Computed values

Formula	Symmetry	measured	Functional	Cell volume per atom [Å³/atom]
BaSnS$_2$	C2/c, #15	BaSnS2 (P21/c): volume 28.57 Å³/atom (diffraction)	r²SCAN+rVV10	29.0
BaFe$_2$OS$_2$	Pmmn, #59	-	PBE	19.9
SmAu₄Tl₂	I4/mmm	-	r2SCAN	22.1
K$_2$AgCuF$_6$	P2$_1$/c, #14	-	r²SCAN+rVV10	14.3
Li$_2$RhPb	F$\bar{4}$3m, #216	-	r2SCAN	16.1
TlGaS$_2$	I4/mcm, #140	-	r²SCAN+rVV10	23.3
Cs$_2$BeSn$_4$	F$\bar{4}$3m, #216	-	r2SCAN	34.9
Sr$_2$CoFeO$_6$	I4/mmm, #139	-	r2SCAN	11.3
Li$_2$PdO$_2$	Immm, #71	volume 10.41 Å³/atom (diffraction)	PBE	10.6
Pb2ThXeO4	P4/mmm	-	r²SCAN+rVV10	22.5
Bi2OCl2F2	C2/m	-	r²SCAN+rVV10	17.9
Hf$_3$Te$_2$S$_2$Cl$_4$	P2, #3	-	HSEsol	28.4